First-principles data

1. Al2 Ga1 P2 Sb1 [I-4m2]: LDA hole eff. mass (directional harmonic avg.) 0.214 m_0
2. ZrAl2 [P6/mmm]: CHGNet 0.3.0 (machine-learned potential) volume per atom 18.4 Å^3/atom
3. Cs2Sr2SbAs [P4mm]: sX-LDA calculated smallest valence-to-conduction band gap at the same k-point 1.348 eV
4. lanthanum rhodium hydride (LaRhH$_{6}$) [R-3m]: r²SCAN elastic stiffness coefficient c$_{13}$ 38.84 GPa, elastic stiffness coefficient c$_{33}$ 110.9 GPa, elastic stiffness coefficient c$_{44}$ 39.22 GPa, Poisson's ratio (Voigt–Reuss–Hill average) 0.237, longitudinal acoustic velocity (polycrystalline average) 4.843 km s⁻¹, aggregate shear-wave velocity V$_{S}$ 2.844 km s⁻¹
5. ordered In$_{0.4}$Ga$_{0.4}$Al$_{0.2}$N [Imm2]: HISS calculated smallest valence-to-conduction band gap at the same k-point 2.552 eV
6. ordered Sc$_{0.4}$In$_{0.2}$Al$_{0.4}$N [R-3m], at 4 GPa: HSE calculated smallest valence-to-conduction band gap at the same k-point 2.857 eV
7. Ba2 K1 O5 Sb1 [Immm]: SevenNet-l3i5 (machine-learned potential) compression modulus 69 GPa
8. Br4 I2 K2 Te1 [I4/m]: r²SCAN formation enthalpy -1.19 eV per atom
9. Ag1 Ga1 P2 S1 Se5 [P1]: PET-OMat-S+D3(BJ) (machine-learned potential) Hill shear modulus 13.68 GPa, modulus of elasticity (Hill average) 35.34 GPa, highest Γ-point phonon frequency of the simulation cell 512.6 cm⁻¹, mixing energy relative to AgGaP$_{2}$S$_{6}$ and AgGaP$_{2}$Se$_{6}$ in the C2 structure 1.557 meV atom⁻¹, Poisson's ratio (Voigt–Reuss–Hill average) 0.291
10. ordered Si$_{0.25}$Sn$_{0.25}$Ge$_{0.5}$O$_{2}$ [Imm2]: GGA-PBEsol aggregate shear-wave velocity V$_{S}$ 4.529 km s⁻¹, θ$_{D}$ from elastic constants 703.7 K
11. B19 VPt, +0.8% [010] uniaxial strain: HSE (remark: without LO-TO splitting) highest-frequency Γ mode without LO–TO splitting 246 cm⁻¹
12. Ba1 O1 Se1 Zn1 [Cmcm], in the BaZnOS lattice: HSE calculated energy gap 2.95 eV
13. AlB2N2P [P3m1]: LDA formation enthalpy -0.70 eV per atom
14. TiPt8 [I4/mmm]: r2SCAN-L volume per atom 15.5 Å^3/atom [experiment: volume 14.96 Å³/atom (diffraction)]
15. potassium mercury indium selenide (KHg$_{2}$InSe$_{4}$) [I222]: vdW-DF3-opt2 formation enthalpy -0.52 eV per atom
16. Bi1 Cs1 K1 Sc1 Te4 [P2/m]: r²SCAN mean bond length at the K site for 6-fold coordination 3.595 angstrom, mean bond length at the Cs site for 6-fold coordination 3.757 angstrom
17. ordered Ge$_{0.5}$Si$_{0.5}$O$_{2}$ [Cmmm], biaxially strained by +2% in the (001) plane: WC calculated smallest valence-to-conduction band gap at the same k-point 2.908 eV
18. Cd-Zr-Zn-Sn compound CdZrZnSn [Pmmm]: GGA-PBEsol compression modulus 98 GPa
19. Zr-Ni-Cu compound ZrNi$_{2}$Cu$_{3}$ [P6/mmm], in the ZrNi$_{2}$Zn$_{3}$ lattice: LDA calculated energy gap 0.00 eV
20. Cd3 Pb1 Se1 Te3 [Pmm2]: r2SCAN+rVV10 conduction-band effective mass 0.27 m_0
21. Ta-W-Ni compound Ta$_{2}$WNi [P4/mmm]: GGA-PBEsol θ$_{D}$ from elastic constants 273.0 K
22. indium thallium selenide (InTlSe$_{2}$) [R3m]: GGA-PBEsol lowest zone-centre optic mode frequency (negative when imaginary) 47.60 cm⁻¹
23. zinc oxide (ZnO): PET-MAD-S 1.6 (machine-learned potential) isotropic average of the lattice thermal conductivity tensor at 300 K 53.07 W m⁻¹ K⁻¹, phonon thermal conductivity κ$_{ph}$ in the plane normal to c at 300 K 49.77 W m⁻¹ K⁻¹, phonon thermal conductivity along the c-axis at 300 K 59.67 W m⁻¹ K⁻¹, isotropic average of the lattice thermal conductivity tensor at 300 K in the absence of isotopic disorder 59.45 W m⁻¹ K⁻¹ [experiment: thermal conductivity 54 W/(m K) (hexagonal, 300 K, mean over crystal axes), thermal conductivity 60 W/(m K) (wurtzite, in the basal plane), thermal conductivity 54 W/(m K) (single crystal, along c, 300 K)]
24. ordered Cd$_{0.8}$Hg$_{0.2}$S$_{0.8}$Se$_{0.2}$ [R3m]: optB86b-vdW (remark: doubtful: it includes the strain energy of another functional's geometry) formation enthalpy -0.56 eV per atom